Eu3Ni4Ga4 (I-43m): theory against experiment

### Volume
| source | value | notes |
|---|---|---|
| GGA-PBE | 18.97 Å³/atom | calculated |
| PBE+U | 19.36 Å³/atom | calculated |
| r²SCAN | 18.51 Å³/atom | calculated |
| lab | 19.21 Å³/atom | diffraction |

### Lattice constant a
| source | value | notes |
|---|---|---|
| PBE+U | 7.524 Å | calculated |
| lab | 7.501 Å | Na3Pt4Ge4 type |
| lab | 7.505 Å | diffraction |